HSE06 run on ZrSi2 (Cmcm) finished: lattice constant a = 3.699 Å, lattice constant b = 14.673 Å, lattice constant c = 3.653 Å; vs observed: a = 3.706, b = 14.735, c = 3.672 Å (diffraction, on the paper's own axes)
MS2 run on CsCl-type CsBr (Pm-3m) finished: lattice constant a = 4.321 Å; vs observed: a = 4.29 Å (cubic CsCl type, quoted experimental value)
RPBE run on Cs2Sb (Pnma) (remark: it relaxed far from the starting structure) finished: lattice constant a = 17.146 Å, lattice constant b = 6.716 Å, lattice constant c = 11.636 Å; vs observed: a = 15.985, b = 6.319, c = 10.995 Å (diffraction, on the paper's own axes)
BEEF-vdW run on Zr5Ge3 (P63/mcm) finished: lattice constant a = 8.106 Å, lattice constant c = 5.628 Å; vs observed: a = 7.99, c = 5.59 Å (D8_8)
BEEF-vdW run on Na2Zn3(SeO3)4 (C2/c) finished: lattice constant a = 12.745 Å, lattice constant b = 6.822 Å, lattice constant c = 14.971 Å, cell angle β = 89.93 degrees
vdW-DF2 run on KV4O10 (Cmcm) finished: lattice constant a = 3.693 Å, lattice constant b = 11.722 Å, lattice constant c = 19.739 Å; vs observed: a = 3.678, b = 11.612, c = 18.633 Å (diffraction, on the paper's own axes)
PBEsol run on cubic double perovskite Ba2ZnWO6 finished: lattice constant a = 8.083 Å; vs observed: a = 8.118 Å (powder XRD)
revTPSS run on sigma-Ta2Al (P42/mnm) finished: lattice constant a = 9.847 Å, lattice constant c = 5.165 Å; vs observed: a = 9.828, c = 5.232 Å (Nb2Al type)
BEEF-vdW run on IrSi3 (P63mc) finished: lattice constant a = 4.769 Å, lattice constant c = 6.443 Å; vs observed: a = 4.35, c = 6.63 Å (hexagonal)
LDA run on Heusler Pd2HfAl (Fm-3m) finished: lattice constant a = 6.300 Å; vs observed: a = 6.373 Å (polycrystal, powder X-ray diffraction)
revTPSS run on rocksalt ZrN finished: lattice constant a = 4.581 Å; vs observed: a = 4.567 Å (NaCl type)
PBE+D3 run on α-CaB4O7 finished: lattice constant a = 7.822 Å, lattice constant b = 9.914 Å, lattice constant c = 14.454 Å, cell angle β = 121.35 degrees
revTPSS run on Mo2BC (Cmcm) finished: lattice constant a = 3.085 Å, lattice constant b = 17.373 Å, lattice constant c = 3.057 Å
LAK run on CsHoZnTe3 (Cmcm) finished: lattice constant a = 4.477 Å, lattice constant b = 17.172 Å, lattice constant c = 11.830 Å; vs observed: a = 4.376, b = 16.721, c = 11.582 Å (153 K, diffraction, on the paper's own axes)
LAK run on K2SiO3 (P21/c) finished: lattice constant a = 6.254 Å, lattice constant b = 12.693 Å, lattice constant c = 15.733 Å, cell angle β = 107.43 degrees
optB88-vdW run on demicheleite-(Cl) (BiSCl) (Pnma) finished: lattice constant a = 7.862 Å, lattice constant b = 4.022 Å, lattice constant c = 9.952 Å; vs observed: a = 7.7, b = 4, c = 9.87 Å (diffraction, on the paper's own axes)
r²SCAN+D4 run on WB4 (P63/mmc) finished: lattice constant a = 2.942 Å, lattice constant c = 10.936 Å
AM05 run on Pt2Si (I4/mmm) finished: lattice constant a = 3.926 Å, lattice constant c = 5.919 Å; vs observed: a = 3.933, c = 5.91 Å (α, ZrH2 type, at 34 at.% Si)
vdW-DF2 run on GaCl3 (C2/m) finished: lattice constant a = 12.062 Å, lattice constant b = 7.051 Å, lattice constant c = 7.045 Å, cell angle β = 124.64 degrees
r²SCAN0 run on OsAl2 (I4/mmm) finished: lattice constant a = 3.136 Å, lattice constant c = 8.275 Å; vs observed: a = 3.162, c = 8.302 Å (MoSi2 type)
r²SCAN+rVV10 run on La4InSbS9 (P41212) finished: lattice constant a = 10.283 Å, lattice constant c = 28.308 Å; vs observed: a = 10.273, c = 28.312 Å (293 K, diffraction)
vdW-DF2 run on orthorhombic TbMnO3 finished: lattice constant a = 6.067 Å, lattice constant b = 7.487 Å, lattice constant c = 5.403 Å; vs observed: a = 5.856, b = 7.401, c = 5.302 Å (diffraction, on the paper's own axes)
PBEsol run on Nd2Zr2O7 (Fd-3m) finished: lattice constant a = 10.645 Å; vs observed: a = 10.648 Å (pyrochlore)
PBE run on alpha-NbO2 (I41/a) finished: lattice constant a = 13.785 Å, lattice constant c = 6.046 Å; vs observed: a = 4.837 Å (tetragonal, subcell; superstructure a is 2√2 times larger, X-ray and electron diffraction)
LAK run on Mo5Ge3 (P63/mcm) finished: lattice constant a = 7.520 Å, lattice constant c = 5.164 Å
PBEsol run on Mo2S3 (P21/m) finished: lattice constant a = 6.057 Å, lattice constant b = 3.156 Å, lattice constant c = 8.530 Å, cell angle β = 102.54 degrees
r²SCAN run on cubic Laves phase LuFe2 finished: lattice constant a = 7.239 Å; vs observed: a = 7.217 Å
PBE0 run on Ag2Nb(S2)(P2S6) (Pnma) finished: lattice constant a = 12.507 Å, lattice constant b = 26.676 Å, lattice constant c = 6.831 Å; vs observed: a = 12.219, b = 26.372, c = 6.752 Å (diffraction, on the paper's own axes)
r²SCAN run on KYbSiS4 (P21) (remark: in a magnetic state that probably isn't this functional's lowest, since another run in it finds one of lower formation energy) finished: lattice constant a = 6.463 Å, lattice constant b = 6.610 Å, lattice constant c = 8.580 Å, cell angle β = 107.39 degrees; vs observed: a = 6.316, b = 6.557, c = 8.571 Å (single crystal, 298 K, single-crystal X-ray diffraction, on the paper's own axes)
SCAN run on Tm2CdS4 (Fd-3m) finished: lattice constant a = 11.074 Å; vs observed: a = 11.1 Å (spinel)
RPBE run on NaB15 (Imma) finished: lattice constant a = 5.884 Å, lattice constant b = 10.363 Å, lattice constant c = 8.474 Å; vs observed: a = 5.847, b = 10.298, c = 8.415 Å (diffraction, on the paper's own axes)
PBE0 run on KB6 (Pm-3m) finished: lattice constant a = 4.206 Å; vs observed: a = 4.232 Å